KSrPO4 (Pnma): calculated and measured properties

Bulk modulus
- calculated, r2SCAN+rVV10: 74 GPa
- calculated, r2SCAN: 69 GPa
- expt.: 60 GPa (orthorhombic, high-pressure powder XRD)

Volume
- calculated, r2SCAN: 14.02 Å³/atom
- calculated, r2SCAN+rVV10: 13.78 Å³/atom
- expt.: 14.08 Å³/atom (293 K, diffraction)